Crystal, Symmetry, Case, Theory, Remark, Result, lab value
argentous fluoride (AgF), No. 194, "(10-10)-oriented surface, 10.6 Å thick film", DFT (LDA), -, density of states within about 0.2 eV of the Fermi level 0.205 states/eV per atom, -
magnesium metaniobate (MgNb₂O₆), No. 14, "neutral oxygen self-interstitial (Oᵢ), 36-atom simulation cell", DD-PBE0+SOC, -, calculated widest gap near the Fermi level 4.438 eV; calculated gap between filled and empty levels 4.438 eV, "undoped MgNb2O6 (Pbcn): optical gap 4.2 eV (single crystal, 15 K, optical absorption edge)"
Mg3PtPd2Zn3, P-62m, "neutral O interstitial, 27-atom cell, from the pure elements", MACE-MPA-0 (machine-learned potential), -, formation energy -2.17 eV, -
AgPd₂S₃, No. 164, -, r²SCAN+rVV10, -, calculated gap between filled and empty levels 0.153 eV, -
Ag₂In₂SeTe₃, No. 5, -, PET-MAD-S 1.6+D3(BJ) (machine-learned potential), -, transverse speed of sound in a polycrystal 1.410 km/s; elastic Debye temperature 149.5 K, -
Al₂KNbO₆, No. 15, "neutral missing niobium atom (VNb), relative to the pure elements, supercell of 40 atoms", AM05, doubtful: it includes the strain energy of another functional's geometry, formation energy 15.88 eV, -
S₁₀Sn₂Ti₂Zr, No. 156, "neutral zirconium-on-titanium antisite defect (ZrTi) (site 2 of 2), 45-atom simulation cell", optB88-vdW, -, calculated widest gap near the Fermi level 0.477 eV; calculated gap between filled and empty levels 0.477 eV, -
2H-tantalum disulphide, -, "tin substituting for sulfur (SnS), with 2.78% tin", r²SCAN+D3(BJ), -, lattice constant a 3.316 Å; lattice constant c 12.06 Å; mean distance from the doped site to its 3 nearest neighbours 2.637 Å; change in volume per atom -0.430 %, -
Ge₂Ti₂W, No. 127, "zirconium substituting for titanium (ZrTi), 1 out of 12", DFT-PBEsol, -, density of states within about 0.4 eV of the Fermi level 0.440 states/eV per atom, -
(110) HfTe₄ surface, No. 124, 9.2 Å thick film, DFT-HSE06, -, electron affinity 4.51 eV, -
HfS₂Se₂Ta, No. 8, -, r²SCAN+D3(BJ), -, calculated band gap 0.00 eV, -
(11-20) CsLaSTe surface, No. 160, 11.2 Å thick film, DFT-HSE06, -, calculated band gap 2.38 eV, -
Sc2MnGe2, P4/mbm, -, PET-OMat-S (machine-learned potential), not the ground state; without LO-TO splitting, highest zone-center phonon 288 cm-1, -
F₆FeLiRa, No. 149, -, DFT-HSE06, -, calculated band gap 5.33 eV, -
(100) Al₈Rh surface, No. 139, 4.2 Å thick film, DFT-HSE06, -, calculated band gap 0.00 eV, -
AgLa₃O₆, No. 10, "selenium substituting for oxygen (SeO) (next to 4 La), with 8.33% selenium", LAK, -, calculated widest gap near the Fermi level 2.147 eV; calculated gap between filled and empty levels 0.471 eV, -
Ge₃Ni₂Sc, No. 69, "platinum substituting for nickel (PtNi) (5-fold site), 1 out of 8", DFT-r2SCAN, -, lattice constant a 5.622 Å; lattice constant b 5.623 Å; lattice constant c 24.08 Å; mean distance from the doped site to its 5 nearest neighbours 2.437 Å; change in volume per atom 2.521 %, -
silver tetrathioarsenate (Ag₃AsS₄), No. 31, "(100)-oriented surface, 15.5 Å thick film", r²SCAN+D3(BJ)-ATM, -, ionization potential 5.91 eV, -
(100) BCCuY surface, No. 129, 3.5 Å thick film, HISS, -, work function 3.48 eV, -
GeO₁₀SiSn₂Zn₂, No. 5, -, DFT-r2SCAN, -, electron effective mass 0.31 m_e, -
SrHN, Cmcm, -, SevenNet-0 (machine-learned potential), -, lowest optical phonon at the zone centre (negative if imaginary) 81.96 cm⁻¹, -
(10-10) LaPbPd surface, No. 189, 6.7 Å thick film, DFT-HSE06, -, work function 2.90 eV, -
Ga4AlP5, R3m, -, DFT-PBEsol, -, lowest optical phonon at the zone centre (negative if imaginary) 57.92 cm⁻¹, -
AsGe₂La₄Ni₄P, No. 44, -, BEEF-vdW, doubtful: it includes the strain energy of another functional's geometry, energy of mixing from La2Ni2GeAs and La2Ni2GeP in the P-6m2 structure -1.122 meV/atom, -